Nb1 S2 Se2 W1 (P3m1), ε_biax = -0.8% in the (0001) plane
functional: LDA
density of states N(E) averaged over approximately E_F ± 0.2 eV: 0.464 states/eV per atom

C1 N1 Ta1 Ti1 (P4/mmm)
functional: GGA-PBE
density of states N(E) averaged over approximately E_F ± 0.2 eV: 0.355 states/eV per atom
mean magnitude of the group velocity on the Fermi surface: 7.739 10⁵ m/s
Hill shear modulus: 193.8 GPa
polycrystalline Young's modulus (Hill): 478.4 GPa
single-crystal elastic constant C11: 521.8 GPa
single-crystal elastic constant C12: 244.5 GPa

Mg1 O5 V2 (Cmcm)
functional: PBE+U
lattice parameter a: 3.722 Å
lattice parameter b: 10.16 Å
unit-cell parameter c: 11.22 Å
experiment: a = 3.692 Å (X-ray diffraction, on the paper's own axes)

ScInGa2O6 (R3), on the lattice of ScAl2InO6
functional: GGA-PBEsol
remark: doubtful
direction-averaged hole mass m_h (harmonic mean): 2.739 m_e

S3 Te2 Zn5 (R3m), uniaxial strain ∥ [11-20]: -2%
functional: PET-MAD-S 1.6 (machine-learned potential)
V/N: 23 Å³/atom

alpha-nickel sulphide, uniaxial strain ∥ [1-100]: +0.75%
functional: GGA-PBE
lattice parameter a: 3.464 Å
unit-cell parameter c: 5.186 Å
volumetric mass density: 5.627 g/cm³
nearest-neighbor distance averaged over all atoms: 2.372 Å
shortest Ni nearest-neighbour distance: 2.372 Å
longest Ni bond length in the first coordination shell: 2.593 Å
experiment: unstrained NiS (NiAs type, P63/mmc): density 5.5 g/cm³; unstrained NiS (hexagonal, P63/mmc): a = 9.616 Å

Au1 Na1 Te1 (P4/nmm)
functional: LDA
lowest zone-centre optic mode frequency (negative when imaginary): 14.16 cm⁻¹

Mg1 Ru2 Sc1 Y4 (R-3m)
functional: GGA-PBE
enthalpy of formation: -0.1 eV atom⁻¹